Calculated properties

According to rVV10, Bi3S3O2 (space group I4/mmm) (+3% uniaxial strain along [100], other dimensions held) has a lowest optical phonon frequency at Γ (imaginary shown as negative) of -59.74 1/cm.

According to r2SCAN, CaMg₃AsSe₂Cl (space group Immm) has a ΔHf of -1.5 eV per atom.

At the MACE-MPA-0 (machine-learned potential) level, Mg4SO3 (space group Amm2) shows a B0 of 72 GPa.

According to HSE06, Ru₂Al₃ (space group I4/mmm) ((110) plane strained biaxially by -1.5%) (remark: without LO-TO splitting) has a highest Γ-point phonon frequency of 439 1/cm.

According to PBEsol, CaMnRhP₂ (space group I4̄m2) (+1% strain applied along the [100] axis) (remark: without LO-TO splitting) has a highest Γ-point phonon frequency of 396 1/cm.

According to r2SCAN, ZrV₃B₄ (space group Pmm2) has a ΔHf of -0.8 eV per atom.

At the HSE06 level, ordered Sn₀.₁Ge₀.₃Si₀.₆ (space group I4̄m2) shows a ΔHf of 0.1 eV per atom.

According to HSE06, rubidium cadmium chloride (space group P6₃/mmc) ((101̄0) plane strained biaxially by +1.5%) (remark: without LO-TO splitting) has a highest Γ-point phonon frequency of 249 1/cm.

At the MACE-MPA-0 (machine-learned potential) level, TiV₄AlC₂ (space group P6̄m2) shows a ΔHf of -0.4 eV per atom.

At the HSE06 level, monoclinic KO3Cl (space group P21/m) shows a unit-cell parameter a of 4.665 Å, a lattice constant b of 5.663 Å, a c-axis lattice parameter of 7.218 Å, a theoretical density of 2.266 g/cm3, an average nearest-neighbor distance of 1.745 Å and a ∠(a, c) of the conventional cell of 109.6 degrees. Experimentally, it has a = 4.657, b = 5.591, c = 7.099 Å (single crystal, single-crystal X-ray diffraction, on the paper's own axes) and a density of 2.32 g/cm³ (monoclinic).

According to PET-OMat-S (machine-learned potential), Ir4PdPt3 (space group I4/mmm) has an elastic tensor component C44 of 159.7 GPa, a Poisson's ratio (Voigt–Reuss–Hill average) of 0.310, a polycrystalline longitudinal sound velocity of 4.615 km/s, a vt (polycrystal) of 2.421 km/s and a θD from the mean sound velocity of 327.1 K.

According to PBEsol, Si5C3 (space group Amm2) has a density of states N(E) averaged over approximately EF ± 0.2 eV of 0.252 states/eV per atom.

According to MS0, Ta₂RuAl (space group Immm) (fixed Mo₂RuAl cell) has a computed band gap Eg of 0.0 eV.

According to r2SCAN, BaRhO₆I (space group P312) has a unit-cell parameter a of 5.235 Å, a c-axis lattice parameter of 5.804 Å, a theoretical density of 5.584 g/cm3 and an average nearest-neighbor distance of 2.011 Å.

According to PET-OMAD-S (machine-learned potential), Ba₂AuP (space group R3m) has an elastic tensor component C44 of 16.55 GPa, a Poisson's ratio (Voigt–Reuss–Hill average) of 0.311, a polycrystalline longitudinal sound velocity of 2.719 km/s, a vt (polycrystal) of 1.423 km/s and a θD from the mean sound velocity of 144.8 K.

According to HSE06, Ga2CO (space group R-3m) has a ΔHf of -0.4 eV per atom.

According to r2SCAN, Al₃InNP₂As (space group Pm) has a theoretical density of 3.761 g/cm3, an average nearest-neighbor distance of 2.197 Å, a unit-cell parameter a of 6.155 Å, a lattice constant b of 3.721 Å, a c-axis lattice parameter of 6.685 Å and a ∠(a, c) of the conventional cell of 91.52 degrees.

According to HLE16, SnZn₄Te₂Se₃ (space group Cm) has a harmonic mean of the directional hole effective masses of 0.936 m0.

At the BEEF-vdW level, V₂SSeTe₂ (space group P3m1) shows a volume of 24 Å^3/atom.

At the r2SCAN level, Ca₆SnSe₂S₆ (space group Fm3̄m) shows a computed lowest direct band-gap energy E_dir of 1.487 eV.

At the r2SCAN level, D022 niobium trialuminide (space group I4/mmm) (-1% strain applied along the [100] axis) shows a density of states N(E) averaged over approximately EF ± 0.2 eV of 0.145 states/eV per atom, an E_strain of 1.118 meV per atom and a uniaxial stress σ (positive in tension) of -2.283 GPa.

At the PBEsol level, Ti2W2CN (space group Imm2) (remark: without LO-TO splitting) shows a highest Γ-point phonon frequency of 710 1/cm.

At the HSE06 level, Cd₄SnTe₅ (space group R3m) shows a volume of 37 Å^3/atom.

According to rev-vdW-DF2, TaWGeSi₃ (space group P4mm) ((100) plane strained biaxially by +0.8%) has a computed band gap Eg of 0.0 eV.